Q: What does HSE06+D3 give for monoclinic C4H8CuN2O4 in P21/c (at a pressure of 4 GPa)?
A: The volume is 7.2 Å³ per atom.
Experiment gives C4H8CuN2O4 (P21/c) at ambient pressure a volume of 8.43 Å³/atom (298 K, diffraction).

Q: What does r²SCAN give for cubic In2Ge2S7 in Fd-3m?
A: The volume is 20.5 Å³ per atom.

Task: estimate the r2SCAN+rVV10 result for orthorhombic PbSnS2 in Amm2.
Answer: volume 24.7 Å³ per atom

Task: estimate the PET-OMat-S (machine-learned potential) result for hexagonal Y2SnC in P63/mmc (-1.2% [11-20] uniaxial strain).
Answer: volume 22.4 Å³ per atom

Task: estimate the r²SCAN result for La4GaSnGe4 in P4/m.
Answer: volume 25.9 Å³ per atom

Q: What does GGA-PBEsol give for rhombohedral NiO (nickel oxide) in R3m?
A: The volume is 10.6 Å³ per atom.
When NiO (Fm-3m) is measured, the volume is 9.08 Å³/atom (diffraction).

Q: What does r2SCAN+SOC give for tetragonal Rh3Ni3Ru2Al8 in P4/mmm ((001) biaxial strain, ε = -0.5%)?
A: The volume is 12.6 Å³ per atom.

Task: estimate the GGA-PBEsol result for orthorhombic Ca2Rh2Zn in Immm.
Answer: volume 19.6 Å³ per atom